Simulation summary

At the HSE06+D3(BJ) level, trigonal Hf₄ZrS₉Te [P3m1] shows a C33 of 55.73 GPa, a C44 of 15.63 GPa and a Poisson's ratio (Voigt–Reuss–Hill average) of 0.214.

According to HSE06, tetragonal WPd₂In [P4/mmm] has a C33 of 251.9 GPa, a C44 of 82.90 GPa, a Poisson's ratio (Voigt–Reuss–Hill average) of 0.324, a v_L (polycrystal) of 4.660 km s⁻¹, a polycrystalline transverse sound velocity of 2.376 km s⁻¹ and a θ_D^el of 314.2 K.

According to HSE06, tetragonal HfNb₃Zn₄ [I4/mmm] has a C33 of 188.3 GPa, a C44 of 121.0 GPa, a Poisson's ratio (Voigt–Reuss–Hill average) of 0.285, a v_L (polycrystal) of 5.069 km s⁻¹, a polycrystalline transverse sound velocity of 2.778 km s⁻¹ and a θ_D^el of 362.5 K.

According to PBEsol, tetragonal Ir₃Si₂Al [P4/mmm] has a C33 of 400.3 GPa, a C44 of 66.25 GPa, a Poisson's ratio (Voigt–Reuss–Hill average) of 0.341, a v_L (polycrystal) of 5.249 km s⁻¹, a polycrystalline transverse sound velocity of 2.577 km s⁻¹ and a θ_D^el of 364.1 K.

At the PBEsol level, tetragonal ScTa₂Ru₃ [P4/mmm] shows a C33 of 325.1 GPa, a C44 of 88.99 GPa, an unscreened plasma energy averaged over polarisation directions of 3.969 eV, an intraband plasma frequency ω_p (E ∥ ab) of 4.518 eV, a free-carrier plasma energy in the c direction of 2.535 eV and an orientationally averaged ρλ figure of merit of 14.06 10⁻¹⁶ Ω m².

According to HSE06, tetragonal Sn₂CSi₅ [P4̄2m] has a C33 of 155.5 GPa, a C44 of 68.78 GPa, a Poisson's ratio (Voigt–Reuss–Hill average) of 0.258, an empirically estimated Vickers hardness of 7.996 GPa, a v_L (polycrystal) of 6.353 km s⁻¹ and a polycrystalline transverse sound velocity of 3.627 km s⁻¹.

At the PBEsol level, tetragonal La₂CuO₂ [I4/mmm] shows a C33 of 89.02 GPa, a C44 of 2.84 GPa, an unscreened plasma energy averaged over polarisation directions of 2.895 eV, an intraband plasma frequency ω_p (E ∥ ab) of 3.506 eV, a free-carrier plasma energy in the c direction of 0.752 eV and an orientationally averaged ρλ figure of merit of 24.37 10⁻¹⁶ Ω m².

According to PBEsol, scheelite-type BaMoO4 [I41/a] has a C33 of 84.16 GPa, a C44 of 27.93 GPa, a Poisson's ratio (Voigt–Reuss–Hill average) of 0.324, a v_L (polycrystal) of 4.384 km s⁻¹, a polycrystalline transverse sound velocity of 2.237 km s⁻¹ and a θ_D^el of 294.2 K. Measurements on BaMoO4 (I41/a) find a Debye temperature of 295 K (calorimetric, relaxation calorimetry at very low temperatures).

According to PBEsol, rhombohedral Y₃ScC₂ [R3̄m] has a C33 of 101.8 GPa, a C44 of 12.10 GPa, a highest Γ-point phonon frequency of the simulation cell of 517.9 cm-1, a mixing energy relative to Y₂C and Sc₂C in the R3̄m structure of 16.28 meV atom⁻¹, a Poisson's ratio (Voigt–Reuss–Hill average) of 0.307 and a v_L (polycrystal) of 4.841 km s⁻¹.

According to HSE06, tetragonal Y₄Ru₃Pd [P4/mmm] has a C33 of 205.2 GPa, a C44 of 42.24 GPa, a Poisson's ratio (Voigt–Reuss–Hill average) of 0.304, a v_L (polycrystal) of 4.763 km s⁻¹, a polycrystalline transverse sound velocity of 2.526 km s⁻¹ and a θ_D^el of 310.8 K.

At the PBEsol level, tetragonal BaFe₂P₂ [I4/mmm] shows a C33 of 117.8 GPa, a C44 of 59.61 GPa, a Poisson's ratio (Voigt–Reuss–Hill average) of 0.241, a v_L (polycrystal) of 5.511 km s⁻¹, a polycrystalline transverse sound velocity of 3.219 km s⁻¹ and a θ_D^el of 411.8 K.

At the optB88-vdW level, trigonal NbPtS₂Se₂ [P3̄m1] shows a C33 of 37.05 GPa, a C44 of 12.54 GPa and a Poisson's ratio (Voigt–Reuss–Hill average) of 0.264.

At the PBEsol level, hexagonal TiNbCAs [P6₃mc] shows a C33 of 359.0 GPa, a C44 of 187.4 GPa, a Poisson's ratio (Voigt–Reuss–Hill average) of 0.230, a v_L (polycrystal) of 7.392 km s⁻¹, a polycrystalline transverse sound velocity of 4.377 km s⁻¹ and a θ_D^el of 607.1 K.

At the PBEsol level, rhombohedral Sr₄N₂HBr [R3̄m] shows a C33 of 73.44 GPa, a C44 of 27.04 GPa, a Poisson's ratio (Voigt–Reuss–Hill average) of 0.231, a v_L (polycrystal) of 4.441 km s⁻¹, a polycrystalline transverse sound velocity of 2.627 km s⁻¹ and a θ_D^el of 311.8 K.

According to PBEsol, tetragonal W₈Pd [I4/mmm] has a C33 of 458.3 GPa, a C44 of 113.4 GPa, a Poisson's ratio (Voigt–Reuss–Hill average) of 0.351, a v_L (polycrystal) of 4.829 km s⁻¹, a polycrystalline transverse sound velocity of 2.314 km s⁻¹ and a θ_D^el of 309.7 K.

At the r2SCAN level, tetragonal Ca₄P₂O [I4/mmm] shows a C33 of 130.9 GPa, a C44 of 43.55 GPa, a Poisson's ratio (Voigt–Reuss–Hill average) of 0.208, a v_L (polycrystal) of 7.104 km s⁻¹, a polycrystalline transverse sound velocity of 4.312 km s⁻¹ and a θ_D^el of 508.2 K.

At the r2SCAN level, rhombohedral In₅As₂Sb₃ [R3̄m] shows a C33 of 80.31 GPa, a C44 of 32.00 GPa, a Poisson's ratio (Voigt–Reuss–Hill average) of 0.330, a v_L (polycrystal) of 3.628 km s⁻¹, a polycrystalline transverse sound velocity of 1.828 km s⁻¹ and a θ_D^el of 205.8 K.

According to r2SCAN, trigonal Sc₂YN₃ [P3̄m1] has a C33 of 408.5 GPa, a C44 of 145.4 GPa, a Poisson's ratio (Voigt–Reuss–Hill average) of 0.198, a v_L (polycrystal) of 8.946 km s⁻¹, a polycrystalline transverse sound velocity of 5.492 km s⁻¹ and a θ_D^el of 777.2 K.

At the HSE06 level, TaZn2Al [P4/mmm] shows a C33 of 240.8 GPa, a C44 of 102.9 GPa, a Poisson's ratio (Voigt–Reuss–Hill average) of 0.224, a v_L (polycrystal) of 5.308 km s⁻¹, a polycrystalline transverse sound velocity of 3.167 km s⁻¹ and a θ_D^el of 421.8 K.

According to PBEsol, rhombohedral Na₂SnGeCl₆ [R3] has a C33 of 12.12 GPa, a C44 of 5.39 GPa, a Poisson's ratio (Voigt–Reuss–Hill average) of 0.301, a v_L (polycrystal) of 2.393 km s⁻¹, a polycrystalline transverse sound velocity of 1.277 km s⁻¹ and a θ_D^el of 140.5 K.

At the PBEsol level, tetragonal Al₂TeSe₄ [I4/m] shows a C33 of 89.17 GPa, a C44 of 19.70 GPa, a highest Γ-point phonon frequency of the simulation cell of 403.2 cm-1, a mixing energy relative to Al₂Se₅ and Al₂Te₅ in the I4/m structure of -90.22 meV atom⁻¹, a Poisson's ratio (Voigt–Reuss–Hill average) of 0.149 and a v_L (polycrystal) of 3.368 km s⁻¹.

According to rVV10, trigonal TiHfTaSe₆ [P3m1] has a C33 of 48.57 GPa, a C44 of 13.24 GPa and a Poisson's ratio (Voigt–Reuss–Hill average) of 0.238.

At the r2SCAN+rVV10 level, rhombohedral Hf₃Te₅Se [R3] shows a C33 of 33.57 GPa, a C44 of 12.28 GPa and a Poisson's ratio (Voigt–Reuss–Hill average) of 0.201.

At the HISS level, tetragonal Na₂HgSiSe₄ [I4̄2m] shows a C33 of 57.09 GPa, a C44 of 1.80 GPa, a highest Γ-point phonon frequency of the simulation cell of 454.4 cm-1 and a Poisson's ratio (Voigt–Reuss–Hill average) of 0.408.

At the vdW-DF-cx level, RbLi2SbBr6 [R-3] shows a C33 of 22.17 GPa, a C44 of 6.10 GPa, a Poisson's ratio (Voigt–Reuss–Hill average) of 0.290, a v_L (polycrystal) of 2.745 km s⁻¹, a polycrystalline transverse sound velocity of 1.493 km s⁻¹ and a θ_D^el of 155.7 K.

According to HSE06, hexagonal Zr₃PtAl₃Si₂ [P6̄2m] has a C33 of 232.7 GPa, a C44 of 97.42 GPa, a Poisson's ratio (Voigt–Reuss–Hill average) of 0.334, a v_L (polycrystal) of 5.792 km s⁻¹, a polycrystalline transverse sound velocity of 2.894 km s⁻¹ and a θ_D^el of 376.8 K.

At the HSE06 level, KLi2SbS4 [I-42m] shows a C33 of 26.56 GPa, a C44 of 15.76 GPa, a Poisson's ratio (Voigt–Reuss–Hill average) of 0.269, a v_L (polycrystal) of 4.144 km s⁻¹, a polycrystalline transverse sound velocity of 2.329 km s⁻¹ and a θ_D^el of 266.7 K.

At the PBEsol level, tetragonal NbMo₇ [I4/mmm] shows a C33 of 473.9 GPa, a C44 of 99.46 GPa, a Poisson's ratio (Voigt–Reuss–Hill average) of 0.304, a v_L (polycrystal) of 6.475 km s⁻¹, a polycrystalline transverse sound velocity of 3.435 km s⁻¹ and a θ_D^el of 457.7 K.

According to HSE06, tetragonal CsRbBr₂F₂ [I4mm] has a C33 of 35.37 GPa, a C44 of 3.28 GPa, a Poisson's ratio (Voigt–Reuss–Hill average) of 0.340, a v_L (polycrystal) of 2.524 km s⁻¹, a polycrystalline transverse sound velocity of 1.242 km s⁻¹ and a θ_D^el of 133.8 K.

At the HSE06 level, tetragonal BaTiN₂ [P4/nmm] shows a C33 of 129.1 GPa, a C44 of 38.80 GPa, a Poisson's ratio (Voigt–Reuss–Hill average) of 0.299, a v_L (polycrystal) of 5.654 km s⁻¹, a polycrystalline transverse sound velocity of 3.030 km s⁻¹ and a θ_D^el of 401.4 K.

According to PBEsol, TaHfSi2P2 [P4mm] has a C33 of 373.4 GPa, a C44 of 51.45 GPa, an unscreened plasma energy averaged over polarisation directions of 3.960 eV, an intraband plasma frequency ω_p (E ∥ ab) of 4.600 eV, a free-carrier plasma energy in the c direction of 2.172 eV and an orientationally averaged ρλ figure of merit of 22.00 10⁻¹⁶ Ω m².

At the PBEsol level, tetragonal LaRh₂SiAs [I4mm] shows a C33 of 208.3 GPa, a C44 of 88.28 GPa, an unscreened plasma energy averaged over polarisation directions of 3.587 eV, an intraband plasma frequency ω_p (E ∥ ab) of 3.127 eV, a free-carrier plasma energy in the c direction of 4.365 eV and an orientationally averaged ρλ figure of merit of 15.27 10⁻¹⁶ Ω m².